tetragonal PdMnTi4 (P4/mmm)
functional: r2SCAN
volume-specific absorption cross-section σ_abs/V of a small sphere in H₂O (400–700 nm): 15 μm²/μm³
volume-specific absorption cross-section σ_abs/V of a small sphere in H₂O (700–1350 nm): 4.5 μm²/μm³

triclinic SnAu5 (P-1)
functional: r2SCAN
V/N: 18 Å^3/atom
measured: SnAu5 (R32): volume = 17.88 Å³/atom (diffraction)

CH3NH3F (R3m)
functional: r²SCAN+rVV10
H–N nearest-neighbor distance: 1.05 angstrom
C–H nearest-neighbor distance: 1.09 angstrom
H–F nearest-neighbor distance: 1.60 angstrom

tetragonal AuPt2Ti2 (P4/mbm)
functional: r2SCAN
N(EF) with SOC: 0.69 per eV per atom

monoclinic GaSc2Si (P21/m)
functional: r2SCAN
average interband ε₂ between 800 and 2500 nm: 21

orthorhombic ZrMnMgS4 (Imma)
functional: r2SCAN
conduction-band effective mass along b: 0.39 m₀
electron effective mass along [100]: 0.53 m₀
electron effective mass along the c axis: 2.5 m₀

monoclinic Ba2PdAs2O8 (C2/m)
functional: r2SCAN
Eg (r2SCAN, no SOC): 2.00 eV

orthorhombic CuLaCaTeSe2 (Cmcm)
functional: r²SCAN+rVV10 shifted to the HSE06 gap
a-axis refractive index at 589 nm: 2.97
refractive index at 589 nm for light polarized along b: 2.98
c-axis refractive index at 589 nm: 3.01

Pa2Br5 (P21/m)
functional: r²SCAN+rVV10
hole effective mass along the b axis: 3.2 m₀
mh at 3° to the (100) plane normal: 14 m₀

tetragonal SnVNb (I4mm)
functional: r2SCAN
net magnetic moment μ: 0.1 μ_B/atom

monoclinic AgLa2S4 (P21/c)
functional: r2SCAN
dNN(S–S): 2.09 angstrom
Ag–S nearest-neighbor distance: 2.44 angstrom
La–S nearest-neighbor distance: 2.88 angstrom

tetragonal GaVRu2 (P4/mmm)
functional: r2SCAN
bulk modulus B: 252 GPa